Simulation summary

According to HSE, ordered Mg0.25Cd0.75Te (space group R3m, No. 160) has a calculated bandgap energy of 1.82 eV. In the lab, Ta2C (P-3m1) shows a volume of 13.77 Å³/atom (293 K, diffraction). At the PET-OMAD-S (machine-learned potential) level, tantalum hemicarbide (space group R-3m, No. 166) shows a volume per atom of 13.8 A^3/atom. At the HISS level, the lanthanum palladium manganese germanide LaPdMnGe2 (space group F222, No. 22) shows a volume per atom of 19.8 A^3/atom. According to GGA-PBEsol, intermetallic NbTiMo4 (space group Cmmm, No. 65) has a Debye temperature (elastic) of 442.1 K. At the GGA-PBEsol level, the zirconium molybdenum nitride Zr2Mo3N5 (space group P-6m2, No. 187) shows a C33 of 688.3 GPa, a C44 of 123.8 GPa, a ν_VRH of 0.275, a longitudinal wave velocity of the polycrystalline aggregate of 7.976 km s⁻¹, a vt (polycrystal) of 4.447 km s⁻¹ and a Debye temperature (elastic) of 669.1 K. At the revTPSS level, RbCrS2 (space group R3m) (-2% biaxial strain in the (10-10) plane) shows a magnetic moment per atom of 0.75 μB/atom. According to HSE12s, intermetallic CaLaPdCu (space group Amm2, No. 38) has a density of states within about 0.2 eV of the Fermi energy of 0.585 states/eV per atom and an average electron speed at the Fermi level of 4.228 10⁵ m/s. At the r²SCAN level, intermetallic CaTi2Pt3 (space group P4/mmm, No. 123) shows an E_form of -0.95 eV per atom. According to PET-MAD-S 1.6 (machine-learned potential), BVO4 (space group I41/amd, No. 141) (remark: without LO-TO splitting) has an ω_max(Γ) of 1006 1/cm. According to r²SCAN, intermetallic NiPt2Au9 (space group C2/m, No. 12) (+3% equibiaxial strain in (001), other strain components zero) (remark: without LO-TO splitting) has an ω_max(Γ) of 160 1/cm. When YMn2Si2 (I4/mmm) is measured, the ordered moment is 2.4 μB (for Mn). According to GGA-PBEsol, the yttrium manganese silicide YMn2Si2 (space group I4/mmm, No. 139) has a density of states within about 0.2 eV of the Fermi energy of 0.533 states/eV per atom, a spin polarisation in the vicinity of the Fermi level of -7.75 % and a largest local magnetic moment (spin contribution) of 1.697 μ_B. At the r²SCAN level, the cesium neodymium sulfide CsNdS2 (space group P63/mmc, No. 194) (under 2 GPa) shows a largest local magnetic moment (spin contribution) of 3.002 μ_B. According to r²SCAN, the tungsten palladium silicide W4PdSi5 (space group P4/mmm, No. 123) has an E_form of 0.09 eV per atom. According to PET-OMat-S (machine-learned potential), Nb4VCN4 (space group P-6m2, No. 187) has a volume per atom of 10.8 A^3/atom. According to HSE, the barium gold arsenide BaAuAs (space group P-6m2, No. 187) (remark: without LO-TO splitting) has an ω_max(Γ) of 145 1/cm. At the PET-OMat-S (machine-learned potential) level, the hafnium titanium vanadium nitride HfTiVN3 (space group P3m1, No. 156) (biaxially strained by -1.6% in the (0001) plane) shows a volume per atom of 9.9 A^3/atom. According to r2SCAN+rVV10, intermetallic Ta2Pd (space group I4/mcm, No. 140) has a volume per atom of 17.2 A^3/atom. At the HSE06+D3(BJ) level, InSbS3 (space group C2/m, No. 12) shows a lowest zone-center optical phonon frequency (negative if imaginary) of -27.57 1/cm. At the GGA-PBEsol level, intermetallic Zr2Cu3Ga (space group R-3m, No. 166) shows an E_form of -0.28 eV per atom. At the LMBJ level, ordered Mg0.25Cd0.75Se0.25S0.75 (space group R3m, No. 160) shows a harmonic average of the effective mass of holes over crystal directions of 0.621 m₀. At the r²SCAN level, intermetallic TiRh2Sn (space group I4/mmm, No. 139) shows a density of states within about 0.2 eV of the Fermi energy of 0.503 states/eV per atom, an average electron speed at the Fermi level of 2.482 10⁵ m/s, a Voigt–Reuss–Hill shear modulus of 79.17 GPa, a Hill-averaged Young's modulus of 210.1 GPa, a C11 of 265.9 GPa and a C12 of 169.0 GPa. According to SevenNet-0 (machine-learned potential), intermetallic La2Pt2Mg (space group Immm, No. 71) (remark: doubtful: it relaxed to a cell whose proportions differ from the given one's by over 8%) has a lowest zone-center optical phonon frequency (negative if imaginary) of 49.43 1/cm. Measurements on CuInSe2 (I-42d) find a band gap of 1.02 eV (chalcopyrite). According to HSE, chalcopyrite copper indium diselenide has a calculated bandgap energy of 0.76 eV. According to GGA-PBEsol, CdBiP (space group C2) has a density of states within about 0.2 eV of the Fermi energy of 0.055 states/eV per atom, a Voigt–Reuss–Hill shear modulus of 14.13 GPa, a Hill-averaged Young's modulus of 36.97 GPa, a ν_VRH of 0.308, a longitudinal wave velocity of the polycrystalline aggregate of 2.648 km s⁻¹ and a vt (polycrystal) of 1.395 km s⁻¹. At the PBEsol+DMFT level, the barium technetium nitride BaTcN3 (space group Cmcm, No. 63) shows a largest persistent d-electron local moment in the paramagnet of 0.135 μ_B, a max. instantaneous d moment of 1.711 μ_B and a mass enhancement factor of 1.105. According to BEEF-vdW, the molybdenum palladium selenide MoPdSe4 (space group P21/c, No. 14) has a volume per atom of 20.5 A^3/atom. At the HSE level, CdZn4S3Te2 (space group R3m) (-1.5% biaxial strain in the (11-20) plane) shows a calculated minimum direct band gap of 1.276 eV, an E_strained − E_unstrained of 3.594 meV atom⁻¹ and a mean biaxial stress (tension positive) of -1.561 GPa. At the HSE12s level, AlVO4 (space group F-43m) (at 6 GPa) shows a calculated minimum direct band gap of 5.751 eV. According to GGA-PBEsol, intermetallic Y3CoZn2 (space group P4/mmm, No. 123) has a magnetic moment per atom of 0.08 μB/atom. According to GGA-PBEsol, the lithium mercury gallium telluride LiHg2GaTe4 (space group I-42m, No. 121) has a lowest zone-center optical phonon frequency (negative if imaginary) of 27.38 1/cm. According to r²SCAN, Li5PS (space group P4/mmm, No. 123) has a volume per atom of 14.1 A^3/atom. At the r²SCAN level, RbLi2BiBr3Cl3 (space group P1, No. 1) (biaxially strained by +1% in the (100) plane) shows an E_strained − E_unstrained of 0.465 meV atom⁻¹ and a mean biaxial stress (tension positive) of 0.227 GPa.